[r2SCAN, of the electrons alone, at long wavelengths] ZrBi2O5 [Pnma, orthorhombic]: refractive index = 2.588, birefringence = 0.181
[PBE0, of the electrons alone, at long wavelengths] In2SiF6 [Fm-3m, cubic]: refractive index = 1.611, birefringence = 0.000
[HSE06, of the electrons alone, at long wavelengths] GaOF [P4_12_12, tetragonal]: refractive index = 1.660, birefringence = 0.061
[r2SCAN, of the electrons alone, at long wavelengths] MgAg2GeSe4 [I-4, tetragonal]: refractive index = 2.674, birefringence = 0.027
[r2SCAN, of the electrons alone, at long wavelengths] moganite (SiO2): refractive index = 1.541, birefringence = 0.012 [experimental value: SiO2 (quartz (amethyst), P3121): size of the birefringence = 0.009 (single crystal); SiO2 (quartz, P3121): refractive index = 1.543 (single crystal, at 755 nm)]
[HSE06, of the electrons alone, at long wavelengths] 10H-SiC [P3m1, trigonal]: refractive index = 2.539, birefringence = 0.041 [experimental value: SiC (4H, P63mc): refractive index = 2.712; SiC (phase not stated): size of the birefringence = 0.043 (single crystal, at 589 nm)]
[r2SCAN, of the electrons alone, at long wavelengths] clinoenstatite (MgSiO3): refractive index = 1.654, birefringence = 0.010 [experimental value: refractive index = 1.66 (clinoenstatite, at 589 nm), size of the birefringence = 0.009 (clinoenstatite, single crystal, at 589 nm)]
[r2SCAN, of the electrons alone, at long wavelengths] ZrSi2O6 [C2/c, monoclinic]: refractive index = 1.729, birefringence = 0.058
[HSE06, on the structure from r2SCAN+U, of the electrons alone, at long wavelengths] NiZnSi2O6 [C2/c, monoclinic]: refractive index = 1.745, birefringence = 0.043
[r2SCAN, of the electrons alone, at long wavelengths] Nd2BaO4 [Pnma, orthorhombic]: refractive index = 2.051, birefringence = 0.045
[r2SCAN, of the electrons alone, at long wavelengths] ZnGaPS [R3m]: refractive index = 2.690, birefringence = 0.060
[r2SCAN, of the electrons alone, at long wavelengths] Bi4Si3O12 [I-43d, cubic]: refractive index = 1.983, birefringence = 0.000 [experimental value: refractive index = 2.05 (at 589 nm)]
[r2SCAN, of the electrons alone, at long wavelengths] beta-AlCaNaF6: refractive index = 1.383, birefringence = 0.001
[r2SCAN, of the electrons alone, at long wavelengths] PbHfB2O6 [R-3, rhombohedral]: refractive index = 1.964, birefringence = 0.096
[r2SCAN, of the electrons alone, at long wavelengths] BiY3O6 [R-3, rhombohedral]: refractive index = 2.086, birefringence = 0.020